Computed values

HoZnAsO (space group R-3m) by HSE06 (remark: 4f levels left out) => calculated bandgap 1.3 eV
Y3SiC (space group Cmcm, #63) by r2SCAN => calculated bandgap 0.0 eV
t-lanthanum niobate by HSE06 => calculated bandgap 5.9 eV; vs experimental value: LaNbO4 (C2/c): optical gap 4.35 eV (from a fit that allows for excitons, at an unstated temperature, by diffuse reflectance, on a powder)
alpha-Na2S2 (space group P-62m) by HSE06 => calculated bandgap 1.9 eV
Y15CdIn15SiO48 (space group P1, #1) by HSE06 => calculated bandgap 4.2 eV
Na2Sr7O8 (space group P-3m1, #164) by HSE06 => calculated bandgap 4.9 eV
Ta2O5 (space group C2) by r2SCAN+rVV10 => calculated bandgap 2.8 eV; vs experimental value: Ta2O5 (Amm2): band gap 4.0 eV (powder, diffuse reflectance)
La6NbO12 (space group R-3) by PBEsol => calculated bandgap 0.0 eV
Ni7O8 (space group Fm-3m) by r2SCAN+U => calculated bandgap 1.4 eV
Sn7Ge24MoTe32 (space group R3m, #160) by r2SCAN+rVV10 => calculated bandgap 0.0 eV
Ti4Sn14IrSbO40 (space group P-1) by r2SCANh => calculated bandgap 1.5 eV
cadmium orthosilicate (space group Pnma, #62) by HSE06 => calculated bandgap 3.4 eV
Rb2PbBr4 (space group Pbca, #61) by DD-r2SCANH with spin-orbit coupling => calculated bandgap 3.9 eV
MoRe2B (space group Cmcm, #63) by PBEsol => calculated bandgap 0.0 eV
Hf8Ge15RuO48 (space group P1, #1) by r2SCAN => calculated bandgap 1.5 eV
ordered Mg0.25Cd0.25Zn0.5S (space group I-42m, #121) by evGW0 => calculated bandgap 3.9 eV